CdBrCl (Pnma) by HSE06 -> calculated minimum direct band gap 3.79 eV
SrPt2 (#191) by PBE -> cell volume per atom 24 Å³/atom
Ca2SmNi2 (001) (#12) by RPBE -> adsorption energy of intact N2 (RPBE) -0.59 eV
cadmium iodate (#15) by r2SCAN -> enthalpy of formation -0.6 eV atom⁻¹
ZrGaSn (I4/mmm) by r2SCAN -> magnetization M 0.0 Bohr magnetons per atom
ThAu2 (P6/mmm) by PBE -> cell volume per atom 23 Å³/atom [measured: volume 22.25 Å³/atom (diffraction)]
thallium tetrafluoroborate (#141) by HSE06 -> calculated VBM–CBM gap 7.0 eV
Rh/Ru/Ir(111) surface strained by −0.2% and held at 50 °C by VASP (RPBE) -> d-band centre position Ed -1.88 eV, minimum energy change for swapping with a second-layer atom 0.41 eV, adsorption energy of CO -1.40 eV, CO–metal stretching vibration frequency in the atop geometry 463 cm-1
Sr3BN3 (#176) by r2SCAN -> cell volume per atom 17 Å³/atom
Sc on nitride planes Al·Al·Al·Al·Al·Al·Al·Al·Al·Al·Al·Al·Al·Al on GaN at +0.5% strain, In in channel plane 3 by our DFT code (PBE) (remark: planes in order from the GaN) -> two-dimensional carrier density n2D 44.9 10¹²/cm², average potential barrier height 1.23 eV, lowest buckling distance among the nitride planes 0.56 Å, depth of the 2DEG in the channel 5.61 Å, intersubband spacing 0.965 eV
tetragonal calcium tungstate by rev-vdW-DF2 -> magnetization M 0.0 Bohr magnetons per atom
lithium beryllium silicate (#82) by PBEsol -> magnetization M 0.0 Bohr magnetons per atom
Ge, doped with 10^20.5 cm⁻³ Ga, grown at 750 °C by VASP (PBEsol with hybrid band edges) -> common logarithm of the number of holes per cubic centimeter 20.50
BaCCl (#12) by r2SCAN -> enthalpy of formation -1.5 eV atom⁻¹
CsCl-type thorium monotelluride (210) by r2SCAN -> surface energy per unit area 1.0 J/m^2
GeO2 with 10^18 nitrogen dopant atoms per cubic centimetre, synthesized at 1100 °C with the anion share set to 0.3 by our DFT code (r²SCAN) -> Fermi level position at 300 K 1.20 eV, solid solubility as log10(atoms/cm³) 15.82
KH4F5 (111) (#125) by r²SCAN+rVV10 -> VBM depth below vacuum 9.7 eV
full-Heusler Ru2TiSn by r²SCAN+rVV10 -> magnetization M 0.0 Bohr magnetons per atom
LuI2 (#164), compare: mixture by BEEF-vdW against the same mixture -> formation energy from competing phases (BEEF-vdW) 206 meV per atom
CdTe:As,Cl ([As] = 10^19.2 cm⁻³, [Cl] = 10^19 cm⁻³) grown at 1000 °C with anion share 0.3 by HSE (33% exact exchange) with PBEsol spin-orbit shift -> acceptor ionisation energy 0.0821 eV
aluminum monoxycarbide (#26) by HSE06 -> magnetization M 0.0 Bohr magnetons per atom
alpha-lanthanum disulfide (#14), hydrogen interstitial by the study of a defect (r²SCAN, against HSE06's band edges) -> defect formation energy for a midgap Fermi level, minimized over the allowed atomic chemical potentials 1.23 eV
Au2Bi (110) (#227) by PBE -> surface energy per unit area 0.6 J/m^2
NaMgAsO4 (#62) by r2SCAN -> cell volume per atom 12 Å³/atom
Pb2ZnTeO6 (#225) by r²SCAN+rVV10, averaged at 300 K -> avg. mh* 1.27 m0
YAg3Cl6 (#148) by r²SCAN+rVV10 -> calculated VBM–CBM gap 3.0 eV
B2 RuGa (Pm-3m), (210) surface by PBE -> work function 4.4 eV
Ta5WPb (#129) by r²SCAN+rVV10 -> magnetization M 0.0 Bohr magnetons per atom
Li2BaO2 (#15) by r2SCAN -> enthalpy of formation -2.2 eV atom⁻¹
CsAg3Te2 (#12) by r²SCAN+rVV10 -> cell volume per atom 29 Å³/atom
neutral OV center in 3C-SiC with Sn at the cap site under (+0.5, +0.5, 0)% strain by VASP (PBE, k-mesh) -> ZPL 1.002 eV, HR parameter S 1.22, excited-state radiative lifetime 80.8 ns
AlTeI (#58) by HSE06 -> calculated minimum direct band gap 3.06 eV